DFT (r2SCAN) predicts that Pd₂IrMn₂ in Cmmm has a ΔEf of -0.29 eV/atom.
DFT (r2SCAN) gives UFe₂O₆ in P3̄1m a ΔEf of -2.33 eV/atom.
DFT (r2SCAN) predicts that Ru₂MnTa in Fm3̄m has a ΔEf of -0.40 eV/atom.
r2SCAN+rVV10 predicts that GeMoSe5 in Immm has a ΔEf of -0.27 eV/atom.
DFT (r2SCAN) predicts that SrBa₂Ge₂ in Pnma has a ΔEf of -0.60 eV/atom.
DFT (r2SCAN) gives Sr₄Sb₂O₉ in P2₁/c a ΔEf of -2.52 eV/atom.
r2SCAN+rVV10 gives ZrBaSe₂S in Pnma a ΔEf of -2.02 eV/atom.
r2SCAN+U predicts that Mo₂CsBr₆Cl in I4₁/amd has a ΔEf of -1.15 eV/atom.
r2SCAN+U predicts that PdNiF₄ in P2₁/c has a ΔEf of -1.84 eV/atom.
DFT (r2SCAN) gives BeSiN2 in P3m1 a ΔEf of -1.05 eV/atom.
DFT (r2SCAN) gives Fe3GaSn2 in P6/mmm a ΔEf of 0.00 eV/atom.
r2SCAN+rVV10 predicts that NiBi3 in Pnma has a ΔEf of 0.01 eV/atom. Experiment gives it a formation enthalpy of -8.001 kJ/mol, or -0.02073 eV/atom (298.15 K, solution calorimetry in liquid Bi).
DFT (r2SCAN) predicts that Ni₃Sc₅CaP₃S₃ in Cmc2₁ has a ΔEf of -1.62 eV/atom.
r2SCAN+U+rVV10 gives NbNiF₈ in P1̄ a ΔEf of -2.72 eV/atom.
DFT (r2SCAN) gives Ca₅GeP₂ in Pnma a ΔEf of -1.10 eV/atom.
DFT (r2SCAN) gives Ga₃YGe in P2₁/m (no spin) a ΔEf of -0.39 eV/atom.